Computed values

[DFT-PBE] VTaN2 (space group #156): volumetric mass density = 9.028 g cm⁻³, avg. NN distance rNN = 1.910 angstrom, cell length a = 3.094 angstrom, c = 5.767 angstrom, Ta-site bond length averaged over the 4 nearest neighbours = 2.097 angstrom
[DFT-PBEsol] KRbCr2O3 (space group R-3m): volumetric mass density = 2.780 g cm⁻³, avg. NN distance rNN = 2.179 angstrom, cell length a = 6.009 angstrom, c = 15.85 angstrom, Cr-site bond length averaged over the 3 nearest neighbours = 1.817 angstrom
[DFT-PBE] Sc2InN3 (space group #139): volumetric mass density = 5.657 g cm⁻³, avg. NN distance rNN = 2.238 angstrom, cell length a = 3.236 angstrom, c = 13.83 angstrom, In-site bond length averaged over the 6 nearest neighbours = 2.318 angstrom
[DFT-PBE] LiYHfZrO6 (space group I-4): volumetric mass density = 5.902 g cm⁻³, avg. NN distance rNN = 2.153 angstrom, cell length a = 5.600 angstrom, c = 8.283 angstrom, Y-site bond length averaged over the 4 nearest neighbours = 2.300 angstrom
[DFT-PBE] MgZnS2 (space group R-3m): volumetric mass density = 3.702 g cm⁻³, avg. NN distance rNN = 2.573 angstrom, cell length a = 3.658 angstrom, c = 17.86 angstrom, S-site bond length averaged over the 6 nearest neighbours = 2.584 angstrom
[DFT-PBEsol] SnCd4SeTe4 (space group #160): volumetric mass density = 7.164 g cm⁻³, avg. NN distance rNN = 2.964 angstrom, cell length a = 4.242 angstrom, c = 51.67 angstrom, Cd-site bond length averaged over the 6 nearest neighbours = 2.987 angstrom
[DFT-PBEsol] InYLiP2 (space group #47): volumetric mass density = 4.860 g cm⁻³, avg. NN distance rNN = 2.620 angstrom, cell length a = 3.799 angstrom, cell length b = 3.887 angstrom, c = 6.307 angstrom, In-site bond length averaged over the 8 nearest neighbours = 2.745 angstrom
[DFT-r2SCAN] post-perovskite sodium magnesium fluoride, started as Cmc21: volumetric mass density = 3.177 g cm⁻³, avg. NN distance rNN = 2.043 angstrom, cell length a = 2.987 angstrom, cell length b = 9.966 angstrom, c = 7.326 angstrom, shortest distance between magnesium and a neighbouring atom = 1.966 angstrom; vs measured: NaMgF3 (neighborite, Pnma): density 3.03 g/cm³
[DFT-PBE] bcc elemental silver: volumetric mass density = 9.990 g cm⁻³, avg. NN distance rNN = 2.856 angstrom, cell length a = 3.298 angstrom, Ag-site bond length averaged over the 8 nearest neighbours = 2.856 angstrom; vs measured: Ag (Fm-3m): density 10.5 g/cm³ (bulk)
[DFT-r2SCAN] Mg3SeTe2 (space group #21): volumetric mass density = 4.075 g cm⁻³, avg. NN distance rNN = 2.727 angstrom, cell length a = 4.398 angstrom, cell length b = 7.348 angstrom, c = 10.27 angstrom, Mg-site bond length averaged over the 4 nearest neighbours = 2.757 angstrom
[DFT-r2SCAN] ordered Mg0.5Zn0.5CoF5 (space group #5): volumetric mass density = 3.944 g cm⁻³, avg. NN distance rNN = 1.896 angstrom, cell length a = 8.392 angstrom, cell length b = 6.102 angstrom, c = 7.278 angstrom, β (conventional cell) = 116.1 °
[DFT-PBE] InKP2S7 (space group #5): volumetric mass density = 2.427 g cm⁻³, avg. NN distance rNN = 2.227 angstrom, cell length a = 8.919 angstrom, cell length b = 10.16 angstrom, c = 6.817 angstrom, β (conventional cell) = 102.8 °; vs measured: a = 8.751, b = 9.969, c = 6.315 Å (X-ray diffraction on a twinned crystal, on the paper's own axes); InKP2S7 (phase not stated): density 2.686 g/cm³ (single crystal, calculated from X-ray cell)
[DFT-PBEsol] HfZrS4 (space group P21/m): volumetric mass density = 5.654 g cm⁻³, avg. NN distance rNN = 2.545 angstrom, cell length a = 6.884 angstrom, cell length b = 3.756 angstrom, c = 9.371 angstrom, β (conventional cell) = 105.3 °
[DFT-PBE] VAu2CS (space group #187): volumetric mass density = 9.437 g cm⁻³, avg. NN distance rNN = 2.362 angstrom, cell length a = 3.311 angstrom, Au-site bond length averaged over the 4 nearest neighbours = 2.672 angstrom
[DFT-PBEsol] Hf2VNbO8 (space group Pmm2): volumetric mass density = 8.448 g cm⁻³, avg. NN distance rNN = 2.008 angstrom, cell length a = 3.483 angstrom, cell length b = 3.503 angstrom, c = 10.13 angstrom, V-site bond length averaged over the 4 nearest neighbours = 2.011 angstrom
[DFT-PBEsol] zinc(II) selenide, -1.5% biaxial strain in the (001) plane: volumetric mass density = 5.441 g cm⁻³, avg. NN distance rNN = 2.428 angstrom, minimum distance from Zn to its nearest neighbors = 2.428 angstrom, maximum first-shell Zn–neighbour separation r_max = 2.428 angstrom, ε⊥ (normal to the (001) plane) = 1.784 %; vs measured: unstrained ZnSe (sphalerite, F-43m): density 5.28 g/cm³